DFT results

N12 predicts that Y5Ti3N8 in R-3m (+0.8% [1-100] uniaxial strain) has a mean atomic volume of 12 A^3/atom. MACE-MPA-0 (machine-learned potential) predicts that Cd7S5SeTe in R3m (6 GPa) has a mean atomic volume of 21 A^3/atom. MACE-MPA-0 (machine-learned potential) gives CdHgSSe in P3m1 a mean atomic volume of 29 A^3/atom. PET-OMat-S+D3(BJ) (machine-learned potential) predicts that AgZnNbO4 in I-4 has a mean atomic volume of 17 A^3/atom. DFT-PBEsol predicts that HfNbCGe in P-3m1 ((11-20) biaxial strain, ε = -2.4%) has a mean atomic volume of 14 A^3/atom. MS1 predicts that CsCuF6 in R-3 has a mean atomic volume of 17 A^3/atom. MACE-MPA-0 (machine-learned potential) gives Zr4Si4Te2SeS in I4mm a mean atomic volume of 20 A^3/atom. DFT-PBEsol predicts that ScNbMnFe in P42/mmc (+4.5% biaxial strain in the (001) plane) has a mean atomic volume of 15 A^3/atom. DFT-HSE06 gives Ca4CoNi3Ga8 in Cm a mean atomic volume of 18 A^3/atom. OFR2 predicts that KAgPtF6 in P312 ((0001) biaxial strain, ε = +1%) has a mean atomic volume of 17 A^3/atom. WC predicts that Sr3PbH2 in Cmcm has a mean atomic volume of 27 A^3/atom. DFT-r2SCAN gives cubic perovskite LaAlO3 ((001) biaxial strain, ε = +1%) a mean atomic volume of 11 A^3/atom. Experimentally, unstrained LaAlO3 (Pm-3m) has a volume of 11.08 Å³/atom (diffraction).